Mo3CP2 (space group R32), (10-10)-oriented surface, t_film = 6.2 Å
functional: GGA-PBEsol
density of states within about 0.2 eV of the Fermi level: 0.664 states/eV per atom

Hg2SeTe (space group P3m1), (11-20)-oriented surface, t_film = 8.8 Å
functional: GGA-PBEsol
ionization energy: 5.15 eV

PtMo (space group Pmma), (001)-oriented surface, t_film = 9.8 Å
functional: PET-OMat-S (machine-learned potential)
surface energy: 2.02 J/m2

YCI (space group C2/m)
functional: PBE+D3(BJ)
volume: 23.8 Å³/atom
lab value: volume 24.03 Å³/atom (diffraction)